| Compound | Symmetry | System | Functional | Remark | Result | experimental value |
|---|---|---|---|---|---|---|
| Ti3Al5 | Pmmm | +3% biaxial strain in the (010) plane | DFT-r2SCAN | - | density of states within about 0.2 eV of the Fermi level 0.598 states/eV per atom | - |
| MnVC2 | P-6m2 | -2% uniaxial strain along [0001] | DFT-PBEsol | - | mean transverse strain 0.566 % | - |
| LaLuScAlO6 | R3 | - | DFT-PBEsol | - | mean electron effective mass 0.67 m_e | - |
| Rb2Au2I5Cl | Cm | - | DFT-PBEsol | - | volume 37.4 Å³/atom | - |
| Ge2N2O | Cmc2_1 | - | vdW-DF | - | mean electron effective mass 0.33 m_e | - |
| TiWCo4 | F-43m | +2.25% biaxial strain in the (111) plane | EAM (force field) | - | volume 13.3 Å³/atom | - |
| EuZnAlP2 | P2_1/m | +1.5% uniaxial strain along [010] | SevenNet-0 (machine-learned potential) | - | energy relative to the unstrained cell 0.901 meV/atom; uniaxial stress, positive in tension 0.955 GPa | - |
| MgCdW2O8 | P2 | +1.2% uniaxial strain along [001] | DFT-r2SCAN | - | energy relative to the unstrained cell 0.937 meV/atom; uniaxial stress, positive in tension 2.279 GPa | - |
| AlBNAs | P3m1 | - | LAK | - | formation energy -0.63 eV/atom | - |
| GeSi5N8 | I-4 | - | DFT-HSE06 | - | theoretical smallest direct gap 5.283 eV | - |
| HgIn | R-3m | -1.2% biaxial strain in the (0001) plane | PET-OMAD-S (machine-learned potential) | - | lowest optical phonon at the zone centre (negative if imaginary) 73.01 cm⁻¹ | - |
| WAl5 | P6322 | - | PET-MAD-S 1.6 (machine-learned potential) | - | shear modulus (Hill average) 85.95 GPa; Young's modulus (Hill average) 210.4 GPa; elastic constant C11 229.0 GPa; elastic constant C12 75.35 GPa; elastic constant C13 65.92 GPa; elastic constant C33 273.2 GPa | - |
| HfNbW2Mo4 | P4/mmm | - | rSCAN | - | theoretical band gap 0.00 eV | - |
| LiAg2CrO3 | P4_2/mnm | - | PBE+U | - | lattice constant a 9.575 Å; lattice constant c 4.227 Å | - |
| Na2CoCrO4 | P-3m1 | - | DFT-PBEsol | - | largest spin moment on one atom 2.830 μB | - |
| AlB3N4 | Imm2 | - | r2SCAN+D4 | - | theoretical band gap 2.85 eV | - |
| Ag3Cu3Bi2 | Pmm2 | +3% biaxial strain in the (001) plane, other dimensions held | PET-MAD-S 1.6 (machine-learned potential) | - | energy relative to the unstrained cell 14.42 meV/atom; mean in-plane stress, positive in tension 3.583 GPa | - |
| GaAlP2 | P3m1 | +1.5% uniaxial strain along [11-20], other dimensions held | DFT-PBE | without LO-TO splitting | highest zone-center phonon frequency 430 cm-1 | - |
| nickel monosilicide | Pmmn | -2.25% uniaxial strain along [100], other dimensions held | DFT-PBEsol | without LO-TO splitting | highest zone-center phonon frequency 422 cm-1 | NiSi (Pnma): highest zone-centre phonon 398 cm⁻¹ (film, Raman scattering at room temperature) |
| NbMo2 | P-3m1 | +2.4% biaxial strain in the (0001) plane | WC | doubtful | mean Fermi velocity 7.220 10⁵ m/s | - |
| Sr3HfSnO7 | I4mm | +1.5% biaxial strain in the (001) plane | DFT-PBEsol | - | theoretical smallest direct gap 3.313 eV | - |
| MgZn2O3 | P3m1 | - | PBEsol+D3 | doubtful | hole mass (harmonic mean over directions) 0.615 m_e | - |
| HfZr2NbO8 | Amm2 | - | DFT-PBE | - | density 7.103 g/cm³; mean distance to the nearest neighbour 2.057 Å; lattice constant a 3.606 Å; lattice constant b 7.203 Å; lattice constant c 10.47 Å; mean distance from the Nb site to its 4 nearest neighbours 2.036 Å | - |
| Mn6FePtN2 | P4/mmm | - | DFT-PBE | doubtful | net magnetic moment 1.33 μB/atom | - |
| CuAl | R-3m | - | WC | - | density of states within about 0.2 eV of the Fermi level 0.340 states/eV per atom; mean Fermi velocity 8.943 10⁵ m/s | - |
| Ag3SnP7 | P2_1/m | +3% biaxial strain in the (001) plane | DFT-PBEsol | - | volume 20.4 Å³/atom | unstrained Ag3SnP7 (P21/m): volume 19.82 Å³/atom (diffraction) |
| WMoN2 | P6_3/mmc | +0.75% uniaxial strain along [0001] | DFT-PBEsol | - | volume 10.0 Å³/atom | - |
| Mo4S5SeTe2 | P3m1 | at 3 GPa | rev-vdW-DF2 | doubtful | density of states within about 0.4 eV of the Fermi level 0.116 states/eV per atom | - |
| ScBi2FeO6 | R3 | +4.5% shear strain between [11-20] and [0001] | r2SCAN+rVV10 | not the ground state | net magnetic moment 0.50 μB/atom | - |
| Ga7PSb6 | R3m | - | DFT-PBE | - | density of states within about 0.4 eV of the Fermi level 0.057 states/eV per atom | - |
| VMoN2 | P4/mmm | - | DFT-PBEsol | - | net magnetic moment 0.09 μB/atom | - |
| B4N3P | Cm | +1.5% biaxial strain in the (001) plane, other dimensions held | DFT-PBEsol | without LO-TO splitting | highest zone-center phonon frequency 1058 cm-1 | - |